Calculated properties

Compound  Space group  Case  Functional  Remark  Result  experimental value
orthorhombic RhPtLiO4  #74  -  r²SCAN  -  bulk modulus 122 GPa  -
(001) monoclinic CrB2O6 surface  #4  -  HSE06, as a correction to r²SCAN+rVV10  -  ionisation energy by HSE06 10.00 eV; electron affinity by HSE06 at the most stable face 6.18 eV  -
orthorhombic bismuth oxysulphide (Bi2O2S)  #58  (021)-oriented surface  r²SCAN+rVV10  -  surface energy 0.68 J/m²  -
orthorhombic strontium hafnium oxide (SrHfO3)  #62  -  HSE  -  calculated band gap 5.85 eV  SrHfO3 (Pnma): band gap 6.1 eV (film, spectroscopic ellipsometry)
Li2ZnF4  R-3  (10-10) surface  r²SCAN  -  ionization potential 7.68 eV  -
trigonal Mg9W12O2H2S24I4Cl12  #143  -  r²SCAN  -  volume 23.0 Å³ per atom  -
monoclinic Sc5Au3Ag2O10  #12  -  r²SCAN  -  density 7.17 g/cm³; energy above competing phases 8 meV/atom; cohesive energy 5.70 eV/atom  -
Mg2SnSiP4  P1  (101) surface  r²SCAN+rVV10  may be polar  surface energy 0.98 J/m²  -
rhombohedral BeZn3Te4  #160  -  r²SCAN  -  electronic permittivity by r2SCAN 7.50  -
MgHfSe3  R-3  -  r²SCAN  -  bulk modulus 66 GPa  -
triclinic Pd14MnLiS16  #1  -  HSE  -  calculated band gap 0.90 eV  -
Li3Sb(OH)6Cl2  C2  -  r²SCAN+rVV10  -  bulk modulus 25 GPa  -